DFT results

According to PBE, the (0001) face of Sc<sub>2</sub>O<sub>3</sub> (scandia) (space group R-3c) (7.2 Å film) has a valence band maximum below the vacuum level of 8.3 eV.

Experiment gives Sb2Se3 (orthorhombic, Pbnm setting, Pnma) an ionisation energy of 5.13 eV ((100) face, XPS valence band edge and secondary electron cut-off). According to r2SCAN+rVV10, a 2D slab of rhombohedral antimony triselenide (1 layer) has a valence band maximum below the vacuum level of 5.6 eV.